First-principles data

purple plague (AuAl2) in Fm-3m, -0.75% uniaxial strain along [001]
functional: EAM (force field)
volume: 19.9 Å³ per atom
measured: unstrained AuAl2 (Fm-3m): volume 18.00 Å³/atom (diffraction)

orthorhombic MoTi in Cmmm, +1% axial strain in the [010] direction
functional: SevenNet-l3i5 (machine-learned potential)
remark: without LO-TO splitting
highest zone-center phonon frequency: 225 cm⁻¹